[DFT (r2SCAN)] CsCl-type nickel monoaluminide: average volume per atom = 12 Å³ per atom [expt.: volume = 11.96 Å³/atom (diffraction)]
[MACE-MPA-0 (machine-learned potential)] Na₃SbO₃ (I-43m, no. 217): average volume per atom = 16 Å³ per atom
[r2SCAN+rVV10] PbZnO₂ (P4mm, no. 99): average volume per atom = 16 Å³ per atom
[WC] PtCu5 (C2/m): average volume per atom = 12 Å³ per atom